TlCaBr3 in R3c
functional: HSE06 with spin-orbit coupling
HSE06 band-gap energy (SOC included): 4.59 eV
HSE06 spin-splitting energy ΔE at the VBM: 133 meV
HSE06 spin splitting at the conduction band minimum: 91 meV
Rashba spin-orbit coupling parameter at the bottom of the conduction band in HSE06: 0.51 eV Å
uniaxial spin fraction at the CB edge (HSE06): 80 %
overall weight of one spin axis in the CB-edge spin texture with the HSE06 hybrid functional: 56 %

K3GaF6 in Fm-3m
functional: r2SCAN+rVV10
formation energy per atom: -3.1 eV/atom

Sr2SeI2 in Pnma
functional: r2SCAN+rVV10
density: 4.81 g/cm^3
formation energy with respect to competing phases: 47 meV atom⁻¹
cohesive energy (E_coh): 3.97 eV/atom

Sc6Co6Ni16Al in Fm-3m
functional: DFT (r2SCAN)
total magnetic moment per atom: 0.4 μB per atom

Li3AsF6 in P-1
functional: DFT (r2SCAN)
atomic volume: 11 Å^3/atom

YMnIn in P63/mmc
functional: DFT (r2SCAN)
density: 6.15 g/cm^3
formation energy with respect to competing phases: 32 meV atom⁻¹
cohesive energy (E_coh): 3.63 eV/atom
electronic density of states at the Fermi level N(EF): 0.52 per eV per atom

TlBr in P212121
functional: hybrid DFT (HSE06)
calculated band gap: 3.0 eV
experimental value: TlBr (Pm-3m): band gap = 2.8 eV

Tl2YCuTe3 in P63/mmc
functional: r2SCAN+rVV10
modulus of rigidity: 20 GPa
Young's modulus E: 52 GPa

In3TaS4 in I-43m
functional: hybrid DFT (HSE06)
calculated minimum direct energy gap: 2.62 eV

TcNiSi in Pnma
functional: DFT (r2SCAN)
total magnetic moment per atom: 0.0 μB per atom

LaMgGa in Imma, NSP calculation
functional: DFT (r2SCAN)
atomic volume: 24 Å^3/atom
experimental value: LaMgGa (P-62m): volume = 25.56 Å³/atom (diffraction)

K2WO4 in C2/m
functional: DFT (r2SCAN)
total magnetic moment per atom: 0.0 μB per atom